{"formula": "Li2ZnSiSe2S2", "sg": "C2", "xc": "r2SCAN", "volume [Å³ per atom]": 21}
{"formula": "BiAs2PS6", "sg": "#6", "xc": "rVV10", "volume [Å³ per atom]": 23}
{"formula": "ordered Mg0.125Zn0.875S", "sg": "#156", "xc": "SevenNet-l3i5 (machine-learned potential)", "volume [Å³ per atom]": 21}
{"formula": "antifluorite lithia", "case": "ε_[111] = +1.5%, uniaxial", "xc": "PBEsol", "volume [Å³ per atom]": 8, "experiment": "unstrained Li2O (Fm-3m): volume = 8.19 Å³/atom (diffraction)"}